Calculated properties

With HSE, we obtain for Li$_7$N$_2$F (R3m) a computed E$_g$ (direct) of 1.61 eV, a volumetric mass density of 1.63 g/cm3 and a signed distance to the hull of all other phases (positive above) of 101 meV/atom.
With HSE, we obtain for La₃ZnAlS₇ (P6₃, No. 173) a computed E$_g$ (direct) of 3.49 eV, a volumetric mass density of 4.38 g/cm3 and a signed distance to the hull of all other phases (positive above) of 19 meV/atom.
With HSE, we obtain for CsMgFeSe$_3$ (Cmcm) a computed E$_g$ (direct) of 2.34 eV.
With HSE, we obtain for SbAs$_2$S$_3$I$_3$ (P2$_1$) a computed E$_g$ (direct) of 2.51 eV.
Calculations on CuTaS$_3$ (Pnma) with HSE yield a computed E$_g$ (direct) of 1.05 eV. Experiment gives it a band gap of 1.24 eV (photoluminescence).
Calculations on Sr$_3$La$_2$Al$_2$O$_7$(O$_2$)$_2$ (I4/mmm) with HSE yield a computed E$_g$ (direct) of 4.59 eV.
With GGA-PBE, we obtain for RbLiO (Pnma) a computed E$_g$ (direct) of 2.30 eV.
Calculations on Ag$_3$GdCl$_6$ (R$\bar{3}$) with GGA-PBE yield a computed E$_g$ (direct) of 1.72 eV.
With HSE, we obtain for SiB$_3$O$_6$ (P$\bar{6}$) a computed E$_g$ (direct) of 7.79 eV.
With GGA-PBE, we obtain for Tm$_3$YO$_6$ (R$\bar{3}$) (remark: 4f levels left out) a computed E$_g$ (direct) of 4.00 eV.
With HSE, we obtain for HfS$_3$ (P2$_1$/m) a computed E$_g$ (direct) of 2.03 eV. In experiments on HfS3 (monoclinic ZrSe3-type, P21/m), the smallest direct gap is 2.3 eV (nanostructure, UV-vis-NIR absorption).
With HSE, we obtain for PbCO$_3$ (P2$_1$3) a computed E$_g$ (direct) of 4.95 eV. When PbCO3 (Pnma) is measured, the band gap is 4.4 eV.
With HSE, we obtain for UO$_2$(SeO$_3$) (P2$_1$/m) a computed E$_g$ (direct) of 4.19 eV.
With r2SCAN+U, we obtain for Ac$_2$MnMoO$_6$ (P$\bar{1}$) a computed E$_g$ (direct) of 1.32 eV.
With r2SCAN+D4, we obtain for C$_2$NS$_2$Cl$_3$ (P2$_1$/m) a computed E$_g$ (direct) of 1.21 eV.
Calculations on Cs2PoF6 (P-3m1) with HSE yield a computed E$_g$ (direct) of 6.13 eV, a volumetric mass density of 5.01 g/cm3 and a signed distance to the hull of all other phases (positive above) of -4 meV/atom.
Calculations on BaGe$_2$S$_5$ (P31m) with r2SCANh yield a computed E$_g$ (direct) of 2.72 eV, a volumetric mass density of 3.70 g/cm3 and a signed distance to the hull of all other phases (positive above) of 48 meV/atom. As measured, BaGe2S5 (cubic, Fd-3m) has a density of 3.48 g/cm³.
Calculations on tetragonal Sr$_2$MgMoO$_6$ with r2SCANh yield a computed E$_g$ (direct) of 3.42 eV, a volumetric mass density of 5.33 g/cm3 and a signed distance to the hull of all other phases (positive above) of -34 meV/atom. In the lab, it shows a band gap of 2.7 eV (powder, diffuse reflectance).
With r2SCAN+rVV10, we obtain for MgThF$_6$ (R$\bar{3}$) (nonmagnetic calculation) a computed E$_g$ (direct) of 7.55 eV.
Calculations on Rb$_2$CuInBr$_6$ (I4/m) with HSE yield a computed E$_g$ (direct) of 0.94 eV.
With HSE, we obtain for BiSc$_2$Se$_3$Br$_3$ (P2$_1$/m) a computed E$_g$ (direct) of 2.77 eV.
Calculations on Ni$_6$MnO$_8$ (Cm) with r2SCAN+U yield a computed E$_g$ (direct) of 1.23 eV.
With HSE, we obtain for Na$_3$LuSnO$_5$ (C2/m) a computed E$_g$ (direct) of 4.57 eV.
Calculations on LaMnO4 (I41/amd) with GGA-PBE yield a computed E$_g$ (direct) of 1.02 eV.
Calculations on NaBC$_2$O$_6$ (C222$_1$) with HSE yield a computed E$_g$ (direct) of 8.06 eV.
With HSE, we obtain for LaYCu$_6$S$_8$ (Cm) a computed E$_g$ (direct) of 1.07 eV.
Calculations on SbOCl4 (P1) with r2SCAN+D3 yield a computed E$_g$ (direct) of 2.29 eV.
Calculations on KTaCl$_6$ (Pmmn) with r2SCAN+rVV10 yield a computed E$_g$ (direct) of 2.92 eV.
Calculations on Na$_2$FeIO$_6$ (R$\bar{3}$) with r²SCAN yield a computed E$_g$ (direct) of 1.80 eV.
With r2SCAN+U, we obtain for Yb$_2$InTaO$_6$ (R3) a computed E$_g$ (direct) of 0.31 eV.
With r²SCAN, we obtain for CrVAsO6 (C2) a computed E$_g$ (direct) of 0.71 eV.
With HSE, we obtain for Li$_2$Mn$_3$Zn$_2$As$_4$ (I$\bar{4}$2m) a computed E$_g$ (direct) of 1.56 eV.